TaO in Pm-3m / r²SCAN / atomic volume 12.4 Å³/atom [measured: TaO (Fm-3m): volume = 10.50 Å³/atom (diffraction)]
TaNaO3 in C2/m, #12 / r2SCAN+rVV10 / atomic volume 13.7 Å³/atom [measured: TaNaO3 (Pnma): volume = 11.74 Å³/atom (diffraction)]
FeDyO3 orthoferrite / r²SCAN / atomic volume 11.2 Å³/atom [measured: volume = 11.31 Å³/atom (293 K, diffraction)]
Mg4Sc2C in R-3m, #166 / r²SCAN / atomic volume 21.0 Å³/atom
GaBe2CuTe4 in I-4, #82 / r2SCAN+rVV10 / atomic volume 24.6 Å³/atom
CaNi4B in P6/mmm / r²SCAN / atomic volume 12.2 Å³/atom [measured: volume = 12.68 Å³/atom (diffraction)]
LuZnGe2 in P4/mmm / r²SCAN / atomic volume 18.2 Å³/atom
Ge2Te3 in P-31m, #162 / r2SCAN+rVV10 / atomic volume 29.6 Å³/atom
Zn9Ir2Sr in I4_1/amd, #141 / r²SCAN / atomic volume 16.1 Å³/atom
Al4Fe3Mn in P4/mmm, #123, treated as non-magnetic / r²SCAN / atomic volume 11.6 Å³/atom
BiZrCa in I4/mmm, #139 / r2SCAN+rVV10 / atomic volume 27.7 Å³/atom
Bi14WO24 in P1 / r²SCAN / atomic volume 17.1 Å³/atom